First-principles data

hybrid DFT (HSE06) run on As2BaInLi [#10] finished: volume = 26.8 Å³ per atom
hybrid DFT (HSE06) run on Sb2O3 [P21/m] finished: calculated band gap = 3.68 eV [experiment: Sb2O3 (senarmontite, Fd-3m): band gap = 4.2 eV]
DFT (r2SCAN) run on BaPbSn [#156] finished: volume = 37.1 Å³ per atom
PBEsol, from the Fermi surface run on B4CaIr3 [#176] finished: mean plasma frequency = 2.40 eV
Boltzmann equation in r2SCAN run on Sc2Se4Zn [#227], temperature: 300, grain: 50 finished: mean lattice thermal conductivity at 300 K by the Boltzmann equation in r2SCAN = 6.59 W/(m K), lattice thermal conductivity in r2SCAN at 300 K in grains of 50 nm = 2.8 W/(m K)
DFT (PBE) run on GaZr3 [#82] finished: volume = 21.4 Å³ per atom
phonons alone in r2SCAN, at 300 K run on LaCoGeSi2 [I4mm] finished: mean free path of electrons at 300 K in r2SCAN = 6.6 nm
DFT (PBEsol) run on Co2P [#225] finished: phonon-limited resistivity at 300 K along the best direction = 4.76 μΩ cm, ratio of the highest to the lowest resistivity by direction = 1.00, phonon-limited resistivity at 77 K by Ziman's formula = 0.44 μΩ cm, rise of the phonon-limited resistivity with temperature at 300 K = 0.40 % per K, Drude lifetime of the electrons at 300 K = 30.6 fs, plasma energy in PBEsol = 5.80 eV
DFT (r2SCAN) run on CdLiO3Tl [#31] finished: calculated band gap = 0.30 eV
phonons alone in r2SCAN, at 300 K run on CuLaSi [#187] finished: mean free path of electrons at 300 K in r2SCAN = 6.3 nm
DFT (r2SCAN) run on CaP5 [#2] finished: volume = 21.1 Å³ per atom
r2SCAN+rVV10 run on AlReSi [#107] finished: density = 9.97 g/cm³, cohesive energy = 6.03 eV/atom
DFT (r2SCAN) run on SmLu [Fd-3m] finished: volume = 31.2 Å³ per atom
r2SCAN+rVV10 run on B2Ir3La [#191] finished: volume = 13.8 Å³ per atom [experiment: volume = 13.82 Å³/atom (diffraction)]
DFT-LDA run on Li2S [#225] finished: net magnetic moment = 0.00 μB per atom
DFT (PBEsol) run on Al2GaLu [#123] finished: phonon-limited resistivity at 300 K along the best direction = 8.72 μΩ cm, ratio of the highest to the lowest resistivity by direction = 1.12, phonon-limited resistivity at 77 K by Ziman's formula = 1.30 μΩ cm, rise of the phonon-limited resistivity with temperature at 300 K = 0.37 % per K, Drude lifetime of the electrons at 300 K = 12.8 fs, plasma energy in PBEsol = 6.39 eV